Simulation summary

FeCo4Ni3 [P-4m2, No. 115] by PET-OMat-S (machine-learned potential) => shear modulus (VRH average) 92.35 GPa, E_VRH 237.0 GPa, elastic stiffness c11 253.5 GPa, elastic stiffness c12 135.9 GPa, elastic stiffness c13 153.1 GPa, elastic stiffness c33 247.7 GPa
MgZnO2 [Cm, No. 8], at 3 GPa by PBE0 => calculated minimum direct band gap 4.457 eV; vs experiment: MgZnO2 (alloy, P63mc): band gap 4.5 eV (film)
CdCo3O4 [Pm-3m, No. 221] by revPBE (remark: not the ground state) => V/N 11.0 Å3/atom
TaMoS4 [P-6m2, No. 187] by DFT-PBE (remark: doubtful: it includes the strain energy of another functional's geometry) => ΔHf -1.02 eV atom⁻¹